First-principles data

We ran PBE+D3(BJ) on purple plague (AuAl2) (+0.8% uniaxial strain along [001]) and found that its volume per atom is 18.0 Å3/atom. As measured, unstrained AuAl2 (Fm-3m) has a volume of 18.00 Å³/atom (diffraction).
We ran PET-OMat-S (machine-learned potential) on MgAl3B8 (space group C2/m) and found that its volume per atom is 8.7 Å3/atom.
When caesium hexafluorobromate (CsBrF6) (space group R-3, rhombohedral) is calculated with SevenNet-l3i5 (machine-learned potential), the volume per atom is 18.9 Å3/atom. In the lab, it shows a volume of 17.48 Å³/atom (diffraction).
When face-centered cubic gold is calculated with PBE+D3(BJ), the volume per atom is 17.2 Å3/atom. Experimentally, Au (Fm-3m) has a volume of 16.88 Å³/atom (293 K, diffraction).
We ran PBEsol on ordered Hf0.5Ti0.5Si2 (space group Amm2, orthorhombic) and found that its volume per atom is 14.9 Å3/atom.
We ran PBE on Hf5NbN6 (space group C2/m, monoclinic) and found that its volume per atom is 11.5 Å3/atom.
We ran MACE-MPA-0+D3(BJ) (machine-learned potential) on InAlZnO4 (space group R3m, rhombohedral) and found that its volume per atom is 11.4 Å3/atom.
We ran r2SCAN on Ba2LaCu3O7 (space group Pmmm) (+3% biaxial strain in the (001) plane) and found that its volume per atom is 14.3 Å3/atom.
When HfSiC2 (space group P3m1) (P3m1 order with 12% unlike pairs) is calculated with optB88-vdW, the volume per atom is 13.1 Å3/atom.
We ran revPBE on 4H-carborundum and found that its volume per atom is 10.7 Å3/atom. Experimentally, SiC (51-layer polytype, R3m) has a volume of 10.34 Å³/atom (diffraction).
We ran PET-OMAD-S (machine-learned potential) on Hf4MoTa5Si6 (space group P3, trigonal) and found that its volume per atom is 16.4 Å3/atom.
We ran CHGNet 0.3.0 (machine-learned potential) on CoMo (space group Pm-3m, cubic) and found that its volume per atom is 13.4 Å3/atom.
We ran PBEsol on SnGeO4 (space group I41md) and found that its volume per atom is 10.8 Å3/atom.
When Mg7ZnO8 (space group P2/m) (+3% biaxial strain in the (010) plane) is calculated with PBE, the volume per atom is 10.1 Å3/atom.
We ran PET-MAD-S 1.6 (machine-learned potential) on hafnium orthosilicate (HfSiO4) (space group P-42_1m, tetragonal) (at 2.5 GPa) and found that its volume per atom is 9.9 Å3/atom. Measurements on HfSiO4 (I41/amd) at ambient pressure find a volume of 10.73 Å³/atom (diffraction).
We ran r2SCAN+D4 on tellurium(II) chloride (TeCl2) (space group P4_2/mnm, tetragonal) and found that its volume per atom is 39.5 Å3/atom.
We ran PBE on Ti2NbVSi4 (space group Pmmm, orthorhombic) (-1.5% biaxial strain in the (001) plane) and found that its volume per atom is 14.4 Å3/atom.
We ran PBEsol on CoPd3GeSi3 (space group Pm, monoclinic) and found that its volume per atom is 14.0 Å3/atom.
We ran PET-MAD-S 1.6 (machine-learned potential) on YScIn2N4 (space group R-3m, rhombohedral) and found that its volume per atom is 12.7 Å3/atom.
We ran PET-MAD-S 1.6 (machine-learned potential) on CuCoOSe (space group R3m, rhombohedral) and found that its volume per atom is 13.9 Å3/atom.
We ran SevenNet-0 (machine-learned potential) on FeNi2 (space group I4/mmm, tetragonal) and found that its volume per atom is 10.7 Å3/atom.
When HfW (space group Cmmm) is calculated with PET-OMat-S (machine-learned potential), the volume per atom is 18.4 Å3/atom.
When Mg5Co9Sb7 (space group P-6, hexagonal) is calculated with PBEsol, the volume per atom is 16.4 Å3/atom.
We ran PBEsol on Ti3Pt3GeSi2 (space group P-62m, hexagonal) and found that its volume per atom is 15.0 Å3/atom.
We ran GFN1-xTB (tight binding) on InAl5P6 (space group Cm, monoclinic) and found that its volume per atom is 22.4 Å3/atom.
When TiAl3 (space group Pmm2) is calculated with MACE-MPA-0 (machine-learned potential), the volume per atom is 16.1 Å3/atom.
When PtCu4 (space group R-3m, rhombohedral) (+0.5% biaxial strain in the (0001) plane) is calculated with WC, the volume per atom is 12.4 Å3/atom.
When AuSn3 (space group P4/mmm, tetragonal) is calculated with PET-OMat-S (machine-learned potential), the volume per atom is 26.9 Å3/atom.
We ran PET-OMAD-S (machine-learned potential) on WO3 (space group Pm-3m) and found that its volume per atom is 13.8 Å3/atom. Experiment gives WO3 (P21/c) a volume of 13.22 Å³/atom (diffraction).
We ran PBE on InAuSb2 (space group P-4m2, tetragonal) and found that its volume per atom is 33.3 Å3/atom.
When InGaAs2 (space group P3m1) is calculated with PBE, the volume per atom is 26.7 Å3/atom.
We ran PBE on MoSb (space group P-6m2, hexagonal) and found that its volume per atom is 20.0 Å3/atom.